First-principles data

Experimentally, CdZn3O4 (alloy, P63mc) has a band gap of 2.46 eV (film, near-band-edge luminescence).
Q: What does DFT-r2SCAN give for CdZn3O4 (space group Pmn21)?
A: The lowest direct bandgap of the r²SCAN bands used as model input is 0.79 eV.